Compound, Symmetry, Case, measured, Functional, Remark, Result
1T-NbS2, -, -, -, r2SCAN+D3(BJ)-ATM, -, electronic density of states near the Fermi level (within about 0.4 eV) 0.524 states/eV per atom
HfFe4Ge6, I-42m, "(001) face, 4.3-Å-thick slab", -, PBEsol+SOC, -, vacuum work function 4.41 eV
Ga3AlN3As, Pm, "mercury-for-gallium substitution (site 4 of 6), sublattice concentration 1/12", -, DFT-r2SCAN, -, electronic density of states near the Fermi level (within about 0.4 eV) 0.043 states/eV per atom
W3Au, Pm-3n, -, -, OFR2, -, electronic density of states near the Fermi level (within about 0.4 eV) 0.699 states/eV per atom
ZrPdGe, P21/m, -, -, r2SCAN+SOC, doubtful: it includes the strain energy of another functional's geometry, E_form -0.95 eV atom⁻¹
LiSr4Fe3O12, Im-3m, "neutral oxygen vacancy (next to 1 Fe), 40-site supercell, all Δμ = 0 relative to the elemental phases", -, DFT-r2SCAN, -, formation enthalpy -0.16 eV
Pb2SSe, I41/amd, "(110) surface, 6.4 Å film", -, HISS+SOC, doubtful: it includes the strain energy of another functional's geometry, E_surf 0.59 J m-2
YVGe, P4/nmm, "(100) face, 5.8-Å-thick slab", -, DFT-r2SCAN, doubtful, magnetic moment per atom 0.19 μB per atom
ordered BeSn0.5Si0.5Sb2, I-4, -, -, DFT-HSE06, -, computed band-gap energy 0.54 eV
SrCaRhGa, -, "(11-20) film, about 11 Å thick (on the ordered crystal's own axes), with Al for the outermost Ga", -, BEEF-vdW, -, vacuum work function 3.26 eV
Ta2WB2, P4/mbm, "(100) face, 12.1-Å-thick slab", -, PET-OMat-S (machine-learned potential), -, E_surf 3.51 J m-2
In7P2As2Sb3, I-4m2, "neutral antimony vacancy (site 2 of 2), 28-site supercell, all Δμ = 0 relative to the elemental phases", -, DFT-PBEsol, -, formation enthalpy 2.06 eV
ZnTe, F-43m, -, band gap = 2.39 eV (2 K), HSE06@PBE, -, computed band-gap energy 2.10 eV
In2B2As3Sb, Cm, "(010) face, 5.6-Å-thick slab", -, DFT-r2SCAN, -, E_surf 0.48 J m-2
Zr2PdAl3, R-3m, "Ti substituting for Zr, 1 in 8", -, DFT-PBEsol, -, substitution energy E_sub 0.51 eV
ordered TlOCl0.5Br0.5, Pmm2, "atomically thin sheet, layer count 2", -, r2SCAN+D3(BJ), doubtful, E_vac − E_CBM 6.79 eV
LaSc2Ga2, I4/mmm, "(100) face, 6.6-Å-thick slab", -, DFT-PBEsol, -, E_surf 1.35 J m-2
TaWMo2C4, P3m1, "P substituting for C (next to 3 Ta and 3 W), 1 in 16", -, r2SCAN+rVV10, -, substitution energy E_sub 0.57 eV
SrCuGaSi2, I-4m2, -, -, DFT-PBEsol, without LO-TO splitting, highest optical phonon frequency at Γ 411 1/cm
Sc4CuC2Sb, P-6m2, "neutral scandium vacancy (site 2 of 2), 32-site supercell, all Δμ = 0 relative to the elemental phases", -, r2SCAN+SOC, -, formation enthalpy 3.37 eV
ZrGeO4, I41/amd, "phosphorus-for-oxygen substitution, sublattice concentration 1/24", -, DFT-HSE06, -, computed maximum gap around the Fermi energy 1.852 eV; computed energy gap between occupied and unoccupied states 1.807 eV; net magnetic moment of the simulation cell (spin only) 1 μB; largest atomic spin magnetic moment 0.392 μB
Rb4CuSi2O7, P-1, "neutral rubidium vacancy (11-fold site), 28-site supercell, all Δμ = 0 relative to the elemental phases", -, DFT-r2SCAN, -, formation enthalpy 3.47 eV
Y3Cu4Si2, C2/m, "(001) face, 23.0-Å-thick slab", -, DFT-r2SCAN, "doubtful: the cells may differ in a second way, such as a distortion that only some of them made, so their differences needn't come from the stated change", E_surf 1.29 J m-2
MgRuGa, I4mm, -, -, DFT-r2SCAN, -, E_form -0.26 eV atom⁻¹